compound & space group & system & functional & remark & computed energy gap [eV] & measured \\
\hline
β-Si$_{3}$N$_{4}$ (0001) surface & - & 7.3 Å thick film & HSE06@PBE & - & 3.2 & bulk Si3N4 (amorphous): band gap = 5.0 eV (approximate value) \\
diamond cubic Si (001) surface & Fd$\bar{3}$m & H-terminated 21.7 Å slab & rSCAN & - & 1.0 & bulk Si (Fd-3m): band gap = 1.1 eV (bulk) \\
Ga$_{6}$PAs$_{5}$ (010) surface & Cm & 12.1 Å thick film & HSE06@PBE & - & 1.6 & - \\
VTlO$_{3}$ & Pbcm & - & r2SCANh & - & 3.8 & - \\
SnPtSe4 & C2/c & sheet, 1 layer & PBE+D3(BJ) & - & 1.4 & - \\
WVSi$_{4}$ & C2/m & - & DFT (PBE) & - & 0.0 & - \\
zircon-type YAsO$_{4}$ & I4$_{1}$/amd & - & HSE06@PBE & - & 6.0 & - \\
ordered In$_{0.75}$Ga$_{0.25}$P$_{0.25}$Sb$_{0.5}$As$_{0.25}$ & Pmm2 & - & DFT (PBEsol) & - & 0.0 & - \\
GaCo & - & slab cut parallel to the (110) plane, around 12 Å in thickness & DFT (PBEsol) & - & 0.0 & - \\
BN & P$\bar{6}$m2 & - & PBE0@PBE & - & 6.4 & optical gap = 6.04 eV (deep-UV cryogenic micro-photoluminescence of the exciton) \\
wurtzite MgO (11$\bar{2}$0) surface & - & 8.3 Å thick film & DFT (PBEsol) & - & 3.1 & bulk MgO (rocksalt, Fm-3m): band gap = 7.77 eV (300 K) \\
CsI & Fm-3m & (001) surface, 11.5 Å film & HSE06@PBE & - & 4.9 & bulk CsI (Pm-3m): band gap = 6.4 eV \\
MnFeNi6 & Fm-3m & - & DFT-LDA & - & 0.0 & - \\
TaAs (100) surface & I4$_{1}$md & 8.7 Å thick film & HSE06 hybrid DFT & doubtful: the step to a band edge, which was taken from another method's bands, may not hold here & 0.0 & - \\
ordered SrZr$_{0.5}$Ti$_{0.5}$O$_{3}$ & P4/m & - & HSE06 hybrid DFT & - & 3.9 & - \\
TaTiSi$_{4}$ & Pmma & - & PW91 & - & 0.0 & - \\
InYCl$_{2}$ & R3m & - & DFT-LDA & - & 0.0 & - \\
ZrN (10$\bar{1}$0) surface & P6$_{3}$/mmc & 11.0 Å thick film & r2SCAN meta-GGA & - & 0.0 & bulk ZrN (phase not stated): band gap = 0 eV (metallic, no gap) \\
NbMoAs2 & Imm2 & (100) surface, 10.0 Å film & r2SCAN meta-GGA & - & 0.0 & - \\
ordered Si$_{0.5}$Ge$_{0.5}$ (100) surface & Pmna & H-terminated 7.9 Å slab & HSE06@PBE & - & 1.8 & Si0.5Ge0.5 (alloy, amorphous): optical gap = 1.45 eV (film, hydrogenated a-Si,Ge:H, about 50 at.% Ge, glow discharge, Tauc plot) \\
ordered RuGe$_{0.5}$Si$_{0.5}$ (100) surface & P2$_{1}$ & 4.8 Å thick film & DFT (PBEsol) & - & 0.0 & bulk RuGe0.5Si0.5 (alloy, P213): band gap = 0.2 eV (electrical transport) \\
K4Na4O2I3Cl & Amm2 & - & PBE0 & - & 3.4 & - \\
ordered AgPTe$_{2.5}$S$_{0.5}$ & C2 & - & r2SCAN meta-GGA & doubtful: so small a gap may close between the k-points & 0.0 & - \\
PbCa$_{2}$F$_{6}$ & P$\bar{3}$m1 & - & PBE0@PBE & - & 6.9 & - \\
PbSiC2 & P3m1 & - & DFT-LDA & - & 0.7 & - \\
ZrHfCN (11$\bar{2}$0) surface & R3m & 8.2 Å thick film & DFT (PBEsol) & - & 0.0 & - \\
ordered Mg$_{0.5}$Cd$_{0.5}$Te (11$\bar{2}$0) surface & R3m & 4.6 Å thick film & HSE06@PBE & - & 3.1 & - \\
Li2TaNbO6 & C2 & - & HSE06 hybrid DFT & - & 5.4 & - \\
GaB2N3 & Imm2 & (100) surface, 8.2 Å film & rSCAN & - & 2.5 & - \\
B$_{2}$CSe & R3m & - & HSE06@PBE & - & 1.3 & - \\
Pt$_{3}$TeSe$_{5}$ & - & two-dimensional crystal & r2SCAN meta-GGA & - & 1.5 & - \\
BaGe$_{2}$ & Fddd & - & DFT (PBEsol) & - & 0.0 & BaGe2 (orthorhombic, Pnma): band gap = 1.0 eV \\